Simulation summary

1. tetragonal SrO₂ (I4/mmm, No. 139): r2SCAN+D4 lattice constant a 3.530 Å, lattice constant c 6.650 Å [experiment: a = 3.57, c = 6.63 Å (tetragonal, X-ray diffraction)]
2. beta-Mo₂N: HSE06+D3 volume 11.4 Å³/atom [experiment: volume 11.76 Å³/atom (diffraction)]
3. rock-salt LiF: HSEsol bulk modulus 78 GPa [experiment: bulk modulus 70 GPa (rocksalt, adiabatic)]
4. ZnMn2O4 (I41/amd): r2SCAN+D4 (remark: the highest of several in any direction; with HSE06's ε∞) LO phonon at Γ 734 cm⁻¹
5. tetragonal Rb₂Cu₂TiS₄ (P4₂/mcm, No. 132): HSE06+D3 volume 21.8 Å³/atom [experiment: volume 22.95 Å³/atom (153 K, diffraction)]
6. tetragonal CoF₂ (P4₂/mnm, No. 136): r2SCAN+U elastic constant C33 209 GPa, elastic constant C44 38.8 GPa, elastic constant C66 91.7 GPa
7. rock-salt NaBr (Fm3̄m, No. 225): AM05 lattice constant a 6.016 Å [experiment: a = 5.97 Å (298 K)]
8. cubic Li₂S: revPBE lattice constant a 5.776 Å [experiment: a = 5.72 Å (cF12)]
9. Ti2AlC MAX phase (P63/mmc): BLYP longitudinal speed of sound 8.17 km/s, transverse speed of sound 5.11 km/s, Debye temperature 688 K [experiment: longitudinal speed of sound 8.525 km/s (polycrystal, ultrasonic speeds of sound), transverse speed of sound 5400 m/s (211 MAX phase), Debye temperature 746 K (211 MAX phase, calorimetric)]
10. antifluorite Be₂C: r2SCAN+rVV10 volume 6.7 Å³/atom [experiment: volume 6.77 Å³/atom (diffraction)]
11. rhombohedral In(OH)₃ (R3̄, No. 148): rVV10 formation energy -1.33 eV/atom [experiment: In(OH)3 (Im-3): formation enthalpy -895 kJ/mol, or -1.33 eV/atom (298 K)]
12. NaCl-type LiH, geometry: r2SCAN: CAM-B3LYP computed band gap 7.28 eV